{"formula": "Ba₂AgAuBi₂", "sg": "P6̄m2", "case": "V_Bi⁰ (next to 3 Ag), 24-atom host supercell", "xc": "DFT-LDA", "calculated energy gap between occupied and unoccupied states [eV]": 0.000}
{"formula": "ordered InSe₀.₅S₀.₅", "sg": "R3m", "case": "free-standing 2D crystal, 3-layer", "xc": "PBE0@PBE", "remark": "doubtful", "E_vac − E_VBM [eV]": 6.67}
{"formula": "hcp nickel", "observed": "Ni (Fm-3m): ordered moment = 0.62 μB (for Ni, neutron scattering)", "xc": "DFT (PBE)", "DOS within ~0.2 eV of EF [states/eV per atom]": 2.062, "spin polarization around the Fermi energy [%]": -83.26, "highest spin magnetic moment among all atomic sites [μB]": 0.697}
{"formula": "(010)-oriented WMo₂ surface", "sg": "Fmmm", "case": "8.9 Å slab", "xc": "MACE-MPA-0 (machine-learned potential)", "surface energy σ [J/m2]": 2.92}
{"formula": "β-gallium(III) oxide", "sg": "C2/m", "case": "V_O⁰ (site 2 of 3), 30-atom host supercell", "observed": "undoped Ga2O3 (beta, monoclinic, C2/m): band gap = 4.6 eV (powder, 300 K, diffuse reflectance)", "xc": "PBE0@PBE", "calculated largest gap near EF [eV]": 3.615, "calculated energy gap between occupied and unoccupied states [eV]": 3.615}
{"formula": "lanthanum lutetium oxide (LaLuO₃)", "sg": "P3m1", "observed": "LaLuO3 (perovskite, Pnma): optical gap = 5.6 eV", "xc": "HSE03", "calculated band gap Eg [eV]": 5.44}
{"formula": "CrMoN₂", "sg": "P6₃/mmc", "case": "Sn_Mo, 1/8 substitution", "xc": "DFT (PBE)", "remark": "doubtful", "DOS within ~0.4 eV of EF [states/eV per atom]": 0.596}
{"formula": "Heusler Ni₂MnSn", "sg": "Fm3̄m", "case": "Sb_Sn, 25% Sb doping", "xc": "DFT (PBE)", "DOS within ~0.4 eV of EF [states/eV per atom]": 0.622, "spin polarization around the Fermi energy [%]": -24.20, "net spin magnetization integrated over the cell [μB]": 15.58, "highest spin magnetic moment among all atomic sites [μB]": 3.385}
{"formula": "ordered Mg₀.₅Cd₀.₅", "case": "slab model of the (110) surface, roughly 8 Å in thickness, outermost Cd sites occupied by Pb", "xc": "DFT-LDA", "WF [eV]": 3.84}
{"formula": "Be₃La₂AsP₃", "sg": "P6̄m2", "xc": "DFT (PBE)", "ΔEf [eV/atom]": -0.66}
{"formula": "SnZnSe2", "sg": "R3m", "case": "sheet, 3 layers", "xc": "PBE+D3(BJ)", "average nearest-neighbor distance ⟨dNN⟩ [Å]": 2.563, "thickness t measured between outermost atomic centres [Å]": 20.53, "mean layer spacing [Å]": 7.830}
{"formula": "(112̄0)-oriented SrAl₂Si₂ surface", "sg": "P3̄m1", "case": "4.2 Å slab", "xc": "DFT (PBEsol)", "surface energy σ [J/m2]": 0.89}
{"formula": "YIn₃N₄", "sg": "Pmmm", "case": "Pb_In (site 1 of 2), 16.7% Pb doping", "xc": "SCAN", "remark": "doubtful: the average over energy may be far from the value at the Fermi level itself, and can even change the other way", "DOS within ~0.4 eV of EF [states/eV per atom]": 0.177}
{"formula": "trigonal tellurium", "sg": "P3₁21", "observed": "volume = 34.00 Å³/atom (diffraction)", "xc": "DFT (PBE)", "volume [Å^3/atom]": 34.5}
{"formula": "3R-niobium disulfide", "sg": "R3m", "case": "free-standing 2D crystal, 1-layer slab", "xc": "r²SCAN+D3(BJ)", "DOS within ~0.2 eV of EF [states/eV per atom]": 0.926}
{"formula": "WSiO4", "sg": "I-4m2", "case": "Sb substituting for W, 1 in 4", "xc": "DFT-LDA", "net spin magnetization integrated over the cell [μB]": 1, "highest spin magnetic moment among all atomic sites [μB]": 0.666}
{"formula": "ordered Hf₀.₂₅Zr₀.₇₅O₂", "sg": "I4̄2m", "case": "V_Zr⁰ (site 1 of 2), 24-atom cell, chemical potentials of the pure elements", "xc": "DFT (PBE)", "remark": "doubtful", "energy of formation [eV]": 15.87}
{"formula": "CaMgH4", "sg": "P21/m", "xc": "MACE-MPA-0 (machine-learned potential)", "ΔEf [eV/atom]": -0.42}
{"formula": "SrCu2Ga", "sg": "R-3m", "xc": "PET-MAD-S 1.6 (machine-learned potential)", "ΔEf [eV/atom]": -0.29}
{"formula": "LuLa", "case": "slab model of the (112̄0) surface, roughly 11 Å in thickness, outermost La sites occupied by Ca", "xc": "r2SCAN meta-GGA", "WF [eV]": 2.78}
{"formula": "LaYTaNbO8", "sg": "C2", "xc": "DFT (PBEsol)", "ΔEf [eV/atom]": -3.30}
{"formula": "(010)-oriented MnP-type palladium monogermanide surface", "sg": "Pnma", "case": "3.5 Å slab", "xc": "r2SCAN meta-GGA", "DOS within ~0.4 eV of EF [states/eV per atom]": 0.540}
{"formula": "ordered Zr₀.₅Ti₀.₅Se₂", "sg": "P2/m", "case": "free-standing 2D crystal, 1-layer slab", "xc": "vdW-DF-C09", "remark": "doubtful", "WF [eV]": 5.35}
{"formula": "Co2AsI", "sg": "P-6m2", "case": "(11-20) surface, 5.4 Å film", "xc": "BLYP", "calculated band gap Eg [eV]": 0.00}